* RbRh5S8 (space group C2/m, monoclinic): HSE06 theoretical energy band gap 1.4 eV
* Sc2WO6 (space group P42/mnm, tetragonal): HSE06 theoretical energy band gap 4.0 eV
* wurtzite GaSb (space group P63mc): HSE06 theoretical energy band gap 0.7 eV; vs lab value: GaSb (P63mc): band gap = 0.84 eV (nanostructure, monochromated valence EELS onset)
* Al2Rh4O9 (space group P321): HSE06 theoretical energy band gap 3.1 eV
* Ge2Si4As (space group P-3m1): HSE06 theoretical energy band gap 0.8 eV
* cadmium silicon arsenide (space group Pna21, orthorhombic): HSEsol theoretical energy band gap 1.7 eV; vs lab value: CdSiAs2 (chalcopyrite, I-42d): band gap = 1.55 eV
* Ge2Te3 (space group P-31m): HSE06 theoretical energy band gap 0.0 eV
* Mg2OS (space group Pmmn, orthorhombic): DD-r2SCANH theoretical energy band gap 5.4 eV
* Cs2TlP7 (space group Cm): r2SCAN+rVV10 theoretical energy band gap 1.9 eV
* GeO2 (space group I4/m): B3LYP theoretical energy band gap 4.9 eV; vs lab value: GeO2 (rutile, P42/mnm): band gap = 4.6 eV (single crystal, spectroscopic ellipsometry)
* Ca3Mg2Cu2As4 (space group P-3m1, trigonal): HSE06 theoretical energy band gap 0.9 eV
* RuBO3 (space group R-3c, rhombohedral): r2SCAN theoretical energy band gap 0.6 eV